Simulation summary

Task: estimate the r2SCAN result for trigonal LiTiTe2 in No. 164.
Answer: net magnetic moment 0.25 μB per atom

Task: estimate the HSE06 result for the (100) surface of orthorhombic Fe2CoNi3 in No. 65 (6.9 Å film).
Answer: net magnetic moment 1.76 μB per atom

Task: estimate the HISS result for a (11-20)-oriented slab of gadolinium oxide (about 7 Å thick, with La for the outermost Gd).
Answer: net magnetic moment 1.40 μB per atom

Q: What does PBEsol+SOC give for the (110) surface of cubic Ti3In in No. 225 (9.3 Å film) (remark: doubtful: the cells may differ in a second way, such as a distortion that only some of them made, so their differences needn't come from the stated change)?
A: The net magnetic moment is 0.14 μB per atom.

Task: estimate the rMS-RPBEl result for the (110) surface of cubic MoMnFeAl in No. 216 (4.1 Å film) (remark: doubtful).
Answer: net magnetic moment 0.98 μB per atom

Task: estimate the HSE06 result for a (001)-oriented slab of CoCr2Te4 (about 12 Å thick (on the ordered crystal's own axes), with S for the outermost Te).
Answer: net magnetic moment 1.02 μB per atom

Task: estimate the PBEsol result for tetragonal FeGa4Al in No. 140.
Answer: net magnetic moment 0.11 μB per atom

Q: What does LDA give for U2Rh2In in P4/mbm?
A: The net magnetic moment is 0.38 μB per atom.

Task: estimate the r2SCAN result for monoclinic Co3RuAg6Cu6 in No. 6.
Answer: net magnetic moment 0.42 μB per atom

Q: What does MS-PBEl give for the (11-20) surface of rhombohedral Co3AgCu3 in No. 160 (6.4 Å film)?
A: The net magnetic moment is 0.79 μB per atom.

Task: estimate the PBEsol result for the (010) surface of orthorhombic sodium nickel oxide in No. 59 (6.8 Å film).
Answer: net magnetic moment 0.08 μB per atom

Q: What does PBEsol give for hexagonal CoNi in No. 187?
A: The net magnetic moment is 1.18 μB per atom.
In experiments on CoNi (alloy, Fm-3m), the saturation moment per atom is 1.235 μB (magnetic induction).

Task: estimate the PBEsol result for CaFeNiAs2 in I-4m2 (remark: not the ground state).
Answer: net magnetic moment 0.33 μB per atom
In the lab, CaFeNiAs2 (alloy, I4/mmm) shows a saturation moment per atom of 0.04 μB (1.8 K, SQUID magnetization isotherm).

Q: What does PBEsol give for the (001) surface of orthorhombic TbNiAl2 in No. 63 (3.4 Å film)?
A: The net magnetic moment is 1.45 μB per atom.

Task: estimate the BEEF-vdW result for the (100) surface of tetragonal MnCu4S5 in No. 82 (8.1 Å film).
Answer: net magnetic moment 0.10 μB per atom

Task: estimate the PBEsol result for the (11-20) surface of Mn6CN2 in P-31m (9.4 Å film).
Answer: net magnetic moment 1.37 μB per atom